Simulation summary

[HSE06@PBE] C (space group Ia-3), (001) surface, 4.5 Å film, hydrogen-capped: theoretical E_g^dir = 3.649 eV; vs expt.: bulk C (diamond): smallest direct gap = 7.3 eV (E0' transition)
[HSE06 hybrid DFT] AlBN2 (space group P3m1): theoretical E_g^dir = 6.504 eV
[DFT (PBE)] ScInAl2N4 (scandium indium aluminum nitride) (space group Imma), (110) surface plane, 10.8 Å film: theoretical E_g^dir = 1.612 eV
[HSE06@PBE] Ga2PAs (space group C2/m), (100) surface plane, 6.6 Å film: theoretical E_g^dir = 2.274 eV; vs expt.: GaP0.5As0.5 (alloy, F-43m): smallest direct gap = 2.04 eV (polycrystal, 1e+17 carriers per cm³, 300 K, electroreflectance)
[DFT (PBEsol)] SrO, (001) film, about 13 Å thick: theoretical E_g^dir = 2.569 eV
[HSEsol] In2GaSbAs2 (space group P3m1), (11-20) surface, 4.4 Å film: theoretical E_g^dir = 2.137 eV
[HSE06+D3(BJ)] Al4P3As (space group R3m), (11-20) surface plane, 5.9 Å film: theoretical E_g^dir = 1.042 eV
[HSE06 hybrid DFT] Al3P2As (space group P3m1): theoretical E_g^dir = 3.153 eV
[HSE06@PBE] CsCl-type CsBr (space group Pm-3m), (110) surface, 9.0 Å film: theoretical E_g^dir = 4.956 eV; vs expt.: bulk CsBr (Pm-3m): band gap = 7.3 eV
[PBEsol+D3(BJ)] Zn2SSe (space group P63mc): theoretical E_g^dir = 1.257 eV
[DFT (PBE)] YScN2 (yttrium scandium nitride) (space group P4/mmm), (110) surface plane, 4.7 Å film: theoretical E_g^dir = 0.413 eV
[HSE06 hybrid DFT] orthorhombic tridymite (silicon dioxide) (space group C2221), (110) surface plane, 4.4 Å film: theoretical E_g^dir = 7.262 eV; vs expt.: bulk SiO2 (P42/mnm): optical gap = 8.75 eV (single crystal, 290 K, optical absorption threshold)